Calculated properties

| Compound | Symmetry | System | Functional | Remark | Result | experiment |
|---|---|---|---|---|---|---|
| GdRhAg12 | Fm-3c | - | PBE+U | - | max. atomic spin moment ms 6.980 μB | - |
| SnGeSe2 | P4/mmm | - | MACE-MPA-0 (machine-learned potential) | - | cell volume per atom 25.2 A^3/atom | - |
| HfZrSiGeTe8 | - | nanosheet | PBE | - | average electron effective mass 0.51 m_0 | - |
| TbCo9Si2 | I4_1/amd | - | PBE | - | lattice constant a 9.650 Å; c 6.270 Å | - |
| GeSiO4 | I4_1md | uniaxial strain ∥ [110]: +0.5% | PBEsol | - | ⟨ε⊥⟩ -0.157 % | - |
| PbSnO3 | Amm2 | -3% uniaxial strain along [001], other dimensions held | MACE-MPA-0 (machine-learned potential) | - | strain energy 7.644 meV per atom; σ (uniaxial, tension positive) -5.970 GPa | - |
| SrTiO3 (strontium titanate) | Amm2 | - | PBE | - | cell volume per atom 12.3 A^3/atom | SrTiO3 (Pm-3m): volume = 11.91 Å³/atom (diffraction) |
| HfW2TiO8 | Pm | uniaxial strain ∥ [010]: -2% | PBEsol | - | largest W–ligand distance in the first coordination shell 2.072 Å; ⟨ε⊥⟩ 0.616 % | - |
| Fe3Al4Sn6 | P63/mmc | - | PBE | - | formation energy from the elements 0.10 eV/atom | - |
| W6C5 | C2/m | - | PBE | - | N(E) within ~0.4 eV of EF 0.338 states/eV per atom | - |
| δ-molybdenum mononitride | P6_3mc | uniaxial strain ∥ [0001]: -1.5% | PBEsol | - | cell volume per atom 9.8 A^3/atom | unstrained MoN (P63mc): volume = 10.01 Å³/atom (diffraction) |
| BaAg5 | P6/mmm | - | PBEsol | - | lattice constant a 5.734 Å; c 4.568 Å; mass per unit volume 8.639 g/cc; average distance from each atom to its closest neighbor 2.902 Å; shortest Ba–neighbor distance in the first coordination shell 3.310 Å; largest Ba–ligand distance in the first coordination shell 3.666 Å | a = 5.71, c = 4.64 Å (D2d) |
| MoS2 (molybdenum disulfide) | - | nanosheet, uniaxial ε = +1.5% along the shortest lattice translation | r2SCAN | without LO-TO splitting | highest phonon wavenumber at q = 0 (without LO–TO splitting) 467 cm⁻¹ | - |
| PdIrSi | P-62m | - | PET-OMat-S (machine-learned potential) | without LO-TO splitting | highest phonon wavenumber at q = 0 (without LO–TO splitting) 378 cm⁻¹ | - |
| LuVMo2 | P2/m | - | PBE | - | cell volume per atom 17.5 A^3/atom | - |
| W6NiZn | Pm-3 | on the lattice of Ta6NiZn | PBEsol | - | N(E) within ~0.2 eV of EF 0.873 states/eV per atom | - |
| TaPbS2 | P6_3/mmc | - | PBE | - | lowest Γ-point phonon frequency excluding acoustic modes (imaginary reported as negative) 15.85 cm⁻¹ | - |
| BaSrHf2O6 | Pmm2 | (100) in-plane biaxial strain of +3%, no out-of-plane cell relaxation | PBE | doubtful | harmonic average of the effective mass of holes over crystal directions 1.690 m_0 | - |
| Mn3AuZn2 | Cmmm | -0.8% uniaxial strain along [001] | PBEsol | - | N(E) within ~0.2 eV of EF 0.849 states/eV per atom; spin polarization near the Fermi level -58.78 %; max. atomic spin moment ms 3.188 μB; strain energy 0.174 meV per atom; σ (uniaxial, tension positive) -0.553 GPa | - |
| InGaAl2P4 | P1 | - | GFN1-xTB (tight binding) | - | cell volume per atom 22.7 A^3/atom | - |
| MnCoP | P-62m | - | PBE | - | cell volume per atom 11.3 A^3/atom | MnCoP (Pnma): volume = 11.63 Å³/atom (diffraction) |
| Pb2Si2CGe3 | Cmm2 | - | LDA | - | lattice constant a 7.961 Å; cell length b 15.74 Å; c 5.614 Å; mass per unit volume 6.614 g/cc; average distance from each atom to its closest neighbor 2.252 Å | - |
| B5P3As2 | R3m | uniaxial strain ∥ [0001]: +3% | HSE06 | - | theoretical min. direct gap 3.455 eV | - |
| cubic perovskite yttrium orthoaluminate | - | at a pressure of 5 GPa | PBE | - | harmonic average of the effective mass of holes over crystal directions 0.737 m_0 | - |